Task: estimate the vdW-DF2 result for cubic WS2 (Pa-3, no. 205).
Answer: mean atomic volume 18.8 Å3/atom
Experimentally, WS2 (R3m) has a volume of 17.74 Å³/atom (diffraction).

Task: estimate the DFT (LDA) result for monoclinic HfSbTe4 (C2, no. 5).
Answer: calculated band-gap energy 0.00 eV

Q: What does r2SCAN+rVV10 give for tetragonal PbSnSTe (I-4m2, no. 119)?
A: The mean atomic volume is 29.3 Å3/atom.

Q: What does EAM (force field) give for monoclinic Fe10CoPd (C2/m, no. 12) (+2% [010] uniaxial strain)?
A: The mean atomic volume is 11.9 Å3/atom.